Computed values

compound	space group	system	experiment	theory	remark	result
CsCl-type SrTe	Pm-3m	-	-	r2SCAN	without LO-TO splitting	highest optical phonon frequency at Γ 75 cm-1
ZrSiTe (zirconium silicon telluride)	P4/nmm	-	a = 3.692 Å (tetragonal), density 6.309 g/cm³ (tetragonal, X-ray density from lattice parameters)	r2SCAN+D3(BJ)	-	lattice parameter along the a axis 3.672 Å; lattice constant c 9.891 Å; D_calc 6.148 g cm⁻³; average nearest-neighbour interatomic distance 2.776 Å; mean nearest-neighbour (NN) distance of zirconium for a coordination number of 8 2.866 Å
MgAlNS	P4/mmm	-	-	HSE06	-	calculated Eg (direct) 1.216 eV
Pd5Tl	Cmmm	-	-	HSE06	-	formation energy from the elements -0.28 eV per atom
Mo2SSeTe2	Pm	on the lattice of Ti2SSeTe2	-	r2SCAN+rVV10	without LO-TO splitting	highest optical phonon frequency at Γ 378 cm-1
Ti3S3Se2Te	R3	under 1 GPa	-	HSE06+D3(BJ)	-	density of electronic states g(E) within roughly 0.2 eV on either side of the Fermi level 0.147 states/eV per atom
stannite-type CZGSe	-	-	volume 21.73 Å³/atom (diffraction)	PBEsol	-	cell volume per atom 21.4 Å3/atom
L12-ordered Au3Cu	-	-	-	HISS	without LO-TO splitting	highest optical phonon frequency at Γ 157 cm-1
Mo2NiRh	Cmmm	-	-	SCAN	-	cell volume per atom 13.7 Å3/atom
Lu3BiO3	C2/m	-	-	MACE-MPA-0 (machine-learned potential)	doubtful: it relaxed to a cell whose proportions differ from the given one's by over 8%	formation energy from the elements -2.92 eV per atom
TaNb3N4O4	Cm	-	-	PBEsol	-	cell volume per atom 13.4 Å3/atom
LaYO3 (lanthanum yttrium oxide)	C2/m	-	-	HSE06	doubtful: the cell and its end members may not have kept one structure	mixing energy relative to La2O3 and Y2O3 in the P-3m1 structure 27.06 meV/atom
Rb2PdF2Cl2	Pmm2	-	-	AM05	-	orientationally averaged electronic relative permittivity εr,∞ 2.584; static refractive index n(0) averaged over directions 1.607
Cu2YBiO6	R3	-	-	LDA	-	magnetic moment 0.00 μB per atom
Ta2Al3Si	Fmmm	-	-	optB88-vdW	-	cell volume per atom 20.4 Å3/atom
Cd4Mg2STe5	P3m1	-	-	HSE06	-	calculated Eg 1.70 eV